First-principles data

| Crystal | Symmetry | Case | Functional | Remark | Result | observed |
|---|---|---|---|---|---|---|
| trigonal CdZn₇S₅Se₃ | P3m1, #156 | Sb(S) (site 2 of 5), 1 in 15 | OFR2 | doubtful: the moment doesn't fit the electron count, so bands are partly filled on this k-mesh | calculated largest spacing between adjacent energy levels near the Fermi level 1.167 eV; calculated E_gap (HOMO-LUMO) 0.000 eV | - |
| stannite-type Cu₂ZnGeTe₄ | - | Rh(Ge), 1 in 5 | hybrid DFT (HSE06) | doubtful | calculated largest spacing between adjacent energy levels near the Fermi level 0.694 eV; calculated E_gap (HOMO-LUMO) 0.000 eV | - |
| Ag2HPO4 | P3112 | Pt substituting for Ag (5-fold site), 1 in 6 | DFT (r2SCAN) | - | calculated largest spacing between adjacent energy levels near the Fermi level 1.319 eV; calculated E_gap (HOMO-LUMO) 0.202 eV | - |
| triclinic CdHg₅SeTe₅ | P1, #1 | neutral Se(Hg) (site 4 of 5), 24-atom cell | hybrid DFT (HSE06) | - | calculated largest spacing between adjacent energy levels near the Fermi level 0.512 eV; calculated E_gap (HOMO-LUMO) 0.512 eV | - |
| TlInBr3 | R3 | - | DD-r²SCANH | - | calculated largest spacing between adjacent energy levels near the Fermi level 3.028 eV; calculated E_gap (HOMO-LUMO) 3.028 eV | - |
| tetragonal MgNi₂O₄ | I4₁/amd, #141 | Ca(Mg), 1 in 4 | B3LYP | - | calculated largest spacing between adjacent energy levels near the Fermi level 2.306 eV; calculated E_gap (HOMO-LUMO) 2.306 eV; net spin magnetic moment per cell 8 μ_B; maximum spin magnetic moment on a single atom 0.872 μ_B | - |
| orthorhombic LiMnO₂ (lithium manganese(III) oxide) | Fddd, #70 | Ag(Li), 1 in 8 | hybrid DFT (HSE06) | - | calculated largest spacing between adjacent energy levels near the Fermi level 2.275 eV; calculated E_gap (HOMO-LUMO) 2.275 eV; net spin magnetic moment per cell 0.000 μ_B; maximum spin magnetic moment on a single atom 3.482 μ_B | - |
| monoclinic Ba₂SrCaS₄ | P2/m, #10 | Se(S) (next to 3 Ba, 2 Ca and 1 Sr), 12.5% Se | HSEsol | - | calculated largest spacing between adjacent energy levels near the Fermi level 2.886 eV; calculated E_gap (HOMO-LUMO) 2.886 eV | - |
| rhombohedral Si₇C₄Ge₃ | R3, #146 | neutral Va(Si) (next to 1 C), 42-atom cell | RS-DDH | - | calculated largest spacing between adjacent energy levels near the Fermi level 0.499 eV; calculated E_gap (HOMO-LUMO) 0.499 eV | - |
| hexagonal Ba₃IrC₃N₃ | P6₃/m, #176 | Pd(Ir), 1 in 4 | hybrid DFT (HSE06) | - | calculated largest spacing between adjacent energy levels near the Fermi level 0.758 eV; calculated E_gap (HOMO-LUMO) 0.000 eV | - |
| chalcopyrite magnesium silicon arsenide | - | Sc(Mg), 1 in 16 | DFT (PBEsol) | doubtful: the moment doesn't fit the electron count, so bands are partly filled on this k-mesh | calculated largest spacing between adjacent energy levels near the Fermi level 1.052 eV; calculated E_gap (HOMO-LUMO) 0.000 eV | undoped MgSiAs2 (I-42d): optical gap = 1.83 eV (at an unstated temperature) |
| monoclinic Cu₃Ga₃Se₂Te₄ | Cc, #9 | - | HISS | - | calculated largest spacing between adjacent energy levels near the Fermi level 1.438 eV; calculated E_gap (HOMO-LUMO) 1.438 eV | - |
| MnTeMoO₆ | - | Cl(O) (3-fold site) in a sheet, 1 in 24 | optPBE-vdW | not the ground state; doubtful | calculated largest spacing between adjacent energy levels near the Fermi level 0.256 eV | - |
| chalcopyrite CdSnP2 | I-42d | Ca substituting for Cd, 1 in 8 | HSE12s | - | calculated largest spacing between adjacent energy levels near the Fermi level 1.298 eV; calculated E_gap (HOMO-LUMO) 1.298 eV | undoped CdSnP2 (chalcopyrite, I-42d): band gap = 1.17 eV (298 K, direct) |
| monoclinic Al₅P₄As | Cm, #8 | neutral Fᵢ, 50-atom cell | hybrid DFT (HSE06) | - | calculated largest spacing between adjacent energy levels near the Fermi level 2.100 eV; calculated E_gap (HOMO-LUMO) 0.000 eV | - |
| Bi2Se3 | R-3c | Ti substituting for Bi, 1 in 12 | hybrid DFT (HSE06) | doubtful | calculated largest spacing between adjacent energy levels near the Fermi level 1.148 eV | undoped Bi2Se3 (phase not stated): band gap = 0.3 eV (bulk, approximate) |
| triclinic Sr₄Zr₄O₁₁ | P1, #1 | - | hybrid DFT (HSE06) | - | calculated largest spacing between adjacent energy levels near the Fermi level 3.195 eV; calculated E_gap (HOMO-LUMO) 1.204 eV | - |
| chalcopyrite ZnGeAs2 | I-42d | - | HSEsol | - | calculated largest spacing between adjacent energy levels near the Fermi level 0.932 eV; calculated E_gap (HOMO-LUMO) 0.932 eV | band gap = 1.15 eV |
| Al4PAs3 | Pmn21 | neutral P-on-Al antisite (site 2 of 4), 32-atom cell | HSE12 | - | calculated largest spacing between adjacent energy levels near the Fermi level 0.774 eV; calculated E_gap (HOMO-LUMO) 0.450 eV | - |
| ZrBrCl | - | neutral Br(Cl) in a sheet, 36-atom cell | DFT-LDA | - | calculated largest spacing between adjacent energy levels near the Fermi level 1.021 eV; calculated E_gap (HOMO-LUMO) 1.021 eV | - |
| CaMg3O4 | Pmmm | - | DFT-LDA | - | calculated largest spacing between adjacent energy levels near the Fermi level 4.002 eV; calculated E_gap (HOMO-LUMO) 4.002 eV | - |
| rhombohedral Al₇P₂As₃Sb₂ | R3m, #160 | - | DSH | - | calculated largest spacing between adjacent energy levels near the Fermi level 1.035 eV; calculated E_gap (HOMO-LUMO) 1.035 eV | - |
| La2TeH4 | R-3m | P substituting for Te, 25% P | hybrid DFT (HSE06) | doubtful: the cells may be in different spin or electronic states, so their differences needn't come from the stated change | calculated largest spacing between adjacent energy levels near the Fermi level 1.924 eV; calculated E_gap (HOMO-LUMO) 0.000 eV | - |
| orthorhombic BeSiN2 | Pna21 | Cl substituting for N (site 1 of 2), 12.5% Cl | DFT (r2SCAN) | doubtful | calculated largest spacing between adjacent energy levels near the Fermi level 2.078 eV | - |